Computed values

gadolinium platinum silicide (GdPtSi) in No. 62 by DFT-r2SCAN -> volume 19.0 Å³ per atom
cadmium manganese oxide (CdMn2O4) in No. 141, transition: Néel by r²SCAN+U fit to orders -> Curie–Weiss temperature Θ_CW from exchange parameters fitted to magnetic orderings -149 K [observed: CdMn2O4 (spinel, I41/amd): Curie-Weiss temperature = -470 K]
lutetium copper selenide (LuCuSe2) in No. 156 by DFT-PBE -> theoretical density 7.25 g/cc, formation energy ΔE_cp relative to the most competing phases 17 meV/atom, cohesive energy (E_coh) 4.39 eV/atom [observed: LuCuSe2 (trigonal, P-3): density = 7.35 g/cm³ (X-ray)]
ZnMg5P2N2 in No. 97 by r²SCAN+rVV10 -> net magnetization 0.00 μB/atom
cesium calcium arsenide (CsCaAs) in No. 129 by DFT-HSE06 -> theoretical E_g (direct) 2.41 eV
Mg3(PO4)2 in R-3m by DFT-r2SCAN -> volume 9.8 Å³ per atom [observed: Mg3(PO4)2 (P21/c): volume = 12.18 Å³/atom (diffraction)]
CuMnSb6Te2 in No. 164 by DFT-PBE -> volume 31.2 Å³ per atom
CsMgNbO4 in F-43m by DFT-HSE06 -> theoretical E_g 5.57 eV
MgZrCl6 in P-31m by DFT-PBE -> ΔE_f -1.81 eV/atom
beryllium palladium fluoride (BePdF6) in No. 5 by DFT-r2SCAN -> ΔE_f -2.12 eV/atom
praseodymium copper germanide (PrCu2Ge2) in No. 139 by DFT-PBE -> G-modulus 55.3 GPa, Young's modulus (Y) 139 GPa
AgTiF5 in Imm2 by DFT-r2SCAN -> ΔE_f -2.93 eV/atom
Y-Ni-Al compound YNi2Al3 in No. 191 by DFT-r2SCAN -> theoretical density 5.07 g/cc, cohesive energy (E_coh) 4.70 eV/atom, density of states at the Fermi energy 0.472 per eV per atom
lanthanum bismuth copper selenide (LaBiCu2Se4) in No. 156 by DFT-r2SCAN -> net magnetization 0.00 μB/atom
gadolinium palladium silicide (GdPd2Si) in No. 62 by DFT-r2SCAN -> volume 17.8 Å³ per atom
K2MnSe2 in Ibam by DFT-PBE -> maximum on-site magnetic moment 3.92 μ_B, magnetisation μ_0M 0.00 T, FM stabilisation energy against the most favourable competing order -250 meV per magnetic atom
V2O3 in Pbcn by r²SCAN+U (remark: the magnetic order is undecided) -> maximum on-site magnetic moment 1.55 μ_B, magnetisation μ_0M 0.95 T, FM stabilisation energy against the most favourable competing order 0.0 meV per magnetic atom [observed: V2O3 (monoclinic, C2/c): ordered moment = 1.2 μB (for V, antiferromagnetic phase)]
SnTlSbSe3 in No. 173 by r²SCAN+rVV10 -> ΔE_f -0.37 eV/atom
vanadium iron antimonide (VFeSb) in No. 216 by r²SCAN+rVV10 -> G-modulus 52 GPa, Young's modulus (Y) 126 GPa
H2SO4 in No. 15 by DFT-PBE -> ΔE_f -1.13 eV/atom [observed: H2SO4 (phase not stated): formation enthalpy = -193.1 kcal/mol (from rhombic sulfur and gaseous elements)]
CuPN2 in I-42d by DFT-HSE06 -> theoretical E_g (direct) 3.72 eV, theoretical density 5.30 g/cc, formation energy ΔE_cp relative to the most competing phases -13 meV/atom
potassium copper chloride (KCu2Cl3) in No. 63 by DFT-r2SCAN -> volume 23.5 Å³ per atom
sodium manganese telluride (Na6Mn5Te8) in No. 8 by DFT-r2SCAN -> ΔE_f -0.85 eV/atom
Ba5Te4Se in No. 87 by r²SCAN+rVV10 -> volume 41.7 Å³ per atom
HfSe2S in No. 11 by r²SCAN+rVV10 -> theoretical density 6.78 g/cc, formation energy ΔE_cp relative to the most competing phases 43 meV/atom, cohesive energy (E_coh) 5.02 eV/atom
KFeO4Te in No. 143 by r²SCAN+rVV10 -> maximum on-site magnetic moment 3.67 μ_B, magnetisation μ_0M 0.00 T, FM stabilisation energy against the most favourable competing order -166 meV per magnetic atom
cobalt nitride (Co2N) in No. 58 by DFT-r2SCAN -> maximum on-site magnetic moment 1.10 μ_B, magnetisation μ_0M 0.00 T, absolute spin polarisation at the Fermi level 0.0 %, FM stabilisation energy against the most favourable competing order -28 meV per magnetic atom
CeIr2 in Fd-3m by DFT-r2SCAN -> maximum on-site magnetic moment 0.36 μ_B, magnetisation μ_0M 0.08 T, absolute spin polarisation at the Fermi level 4 %, FM stabilisation energy against the most favourable competing order 3 meV per magnetic atom
zinc manganese oxide (ZnMn2O3) in No. 9 by DFT-r2SCAN -> net magnetization 0.00 μB/atom
Ta5Al3B in P63/mcm by DFT-r2SCAN -> theoretical density 11.80 g/cc, formation energy ΔE_cp relative to the most competing phases -4 meV/atom, cohesive energy (E_coh) 6.75 eV/atom, density of states at the Fermi energy 0.24 per eV per atom
heterosite FePO4 by r²SCAN+rVV10 -> net magnetization 0.00 μB/atom
lithium beryllium iron oxide (LiBe2FeO4) in No. 166 by r²SCAN+U -> theoretical density 3.72 g/cc, formation energy ΔE_cp relative to the most competing phases 121 meV/atom